DFT (LDA) predicts that O3-nickel dioxide (+1.2% biaxial strain in the (0001) plane) has a volume per atom of 10.3 Å³ per atom. DFT (r2SCAN) predicts that ordered InP₀.₅Sb₀.₅ in R3m has a volume per atom of 30.3 Å³ per atom. GFN1-xTB (tight binding) predicts that fluorite-type CoSi2 in Fm-3m (-1.2% biaxial strain in the (001) plane) has a volume per atom of 13.6 Å³ per atom. As measured, unstrained CoSi2 (Fm-3m) has a volume of 12.87 Å³/atom (diffraction). DFT (PBEsol) gives MnBi in P63/mmc (at 1.5 GPa) a volume per atom of 21.2 Å³ per atom. Experiment gives MnBi (P63/mmc) at ambient pressure a volume of 24.50 Å³/atom (diffraction). GFN1-xTB (tight binding) predicts that ordered Ga₀.₂₅Al₀.₇₅As in P3̄m1 (-1.2% biaxial strain in the (11-20) plane) (remark: doubtful: it relaxed to a cell whose proportions differ from the given one's by over 8%) has a volume per atom of 17.3 Å³ per atom. DFT (PBE) predicts that ordered Ge₀.₃₁₂₅Si₀.₆₈₇₅ in Pm (-0.5% biaxial strain in the (001) plane) has a volume per atom of 21.2 Å³ per atom. optB88-vdW predicts that Al2B2N3P in P-6m2 has a volume per atom of 15.4 Å³ per atom. DFT (PBE) predicts that O₆Pb₂SbSc in P4/mmm (at 8 GPa) has a volume per atom of 13.1 Å³ per atom. revPBE predicts that copper scandium aluminum oxide (Cu₂ScAlO₄) in P3̄m1 has a volume per atom of 12.0 Å³ per atom. PBE+D3(BJ) predicts that CdCu₂Se₄Si in I4̄ has a volume per atom of 22.5 Å³ per atom. PET-OMat-S (machine-learned potential) gives Pb2SnSSe2 in Immm (-0.75% uniaxial strain along [100]) a volume per atom of 28.3 Å³ per atom. GFN1-xTB (tight binding) predicts that Sn3GeSi2 in P3m1 (+0.5% biaxial strain in the (10-10) plane) has a volume per atom of 27.8 Å³ per atom. MACE-MPA-0 (machine-learned potential) predicts that GeNi₃PtSi₃ in Pm (+1.2% biaxial strain in the (001) plane) has a volume per atom of 13.4 Å³ per atom. DFT (PBE) gives delta-tungsten mononitride a volume per atom of 10.2 Å³ per atom. Measurements on WN (P-6m2) find a volume of 10.23 Å³/atom (diffraction). PBE+D3(BJ) gives lead mercury selenide (PbHgSe₂) in P6̄m2 a volume per atom of 33.8 Å³ per atom. PET-MAD-S 1.6 (machine-learned potential) gives CuGa₂N₄Si in P6̄m2 a volume per atom of 10.3 Å³ per atom. PET-MAD-S 1.6 (machine-learned potential) predicts that AsIMg₂ in R3m has a volume per atom of 31.9 Å³ per atom. PET-MAD-S 1.6 (machine-learned potential) predicts that ruthenium palladium nickel germanide (RuPd₂NiGe₂) in P4̄m2 (+0.5% biaxial strain in the (001) plane) has a volume per atom of 14.5 Å³ per atom. DFT (r2SCAN) gives ordered Sn₀.₅Ge₀.₅Se₀.₂₅Te₀.₇₅ in Cm (+1.5% uniaxial strain along [001]) a volume per atom of 29.7 Å³ per atom. DFT (r2SCAN) gives cubic PZO in Pm3̄m a volume per atom of 14.3 Å³ per atom. In experiments on PbZrO3 (Pbam), the volume is 14.27 Å³/atom (100 K, diffraction). Stillinger-Weber (force field) gives Cd3HgSe2Te2 in Pmm2 a volume per atom of 30.8 Å³ per atom. DFT (PBEsol) gives Nb2Cr2CN in P4mm a volume per atom of 11.1 Å³ per atom. PBEsol+D3(BJ) gives Ruddlesden-Popper barium orthoplumbate in I4/mmm a volume per atom of 17.5 Å³ per atom. In experiments on it, the volume is 17.44 Å³/atom (diffraction). PET-OMat-S (machine-learned potential) predicts that magnesium antimonide in P3̄m1 (+1.6% uniaxial strain along [0001]) has a volume per atom of 26.8 Å³ per atom. When unstrained Mg3Sb2 (P-3m1) is measured, the volume is 26.18 Å³/atom (diffraction). DFT (PBE) gives calcium palladium cobalt arsenide (CaPdCoAs₂) in P4̄m2 a volume per atom of 18.2 Å³ per atom. DFT (PBEsol) predicts that ordered Ba₀.₅Ca₀.₅ZrO₃ in P4/mmm has a volume per atom of 14.3 Å³ per atom. PET-OMAD-S (machine-learned potential) gives ordered AlP₀.₅As₀.₅ in P3m1 a volume per atom of 21.6 Å³ per atom. MACE-MPA-0 (machine-learned potential) gives Ag in Im-3m a volume per atom of 18.3 Å³ per atom. In the lab, Ag (Fm-3m) shows a volume of 17.05 Å³/atom (293 K, diffraction). SevenNet-0 (machine-learned potential) predicts that potassium indium hafnium oxide (KInHf₂O₆) in P4/mmm has a volume per atom of 13.9 Å³ per atom. PET-OMAD-S (machine-learned potential) predicts that GeSc₂Se₂Te₂ in I4̄m2 (+1% uniaxial strain along [100]) has a volume per atom of 25.8 Å³ per atom. DFT (PBEsol) predicts that potassium mercury arsenide (K₂HgAs) in P6₃/mmc has a volume per atom of 30.5 Å³ per atom. MS2 predicts that zirconium tantalum germanide (ZrTaGe₂) in Pmm2 (at 10 GPa) has a volume per atom of 16.6 Å³ per atom.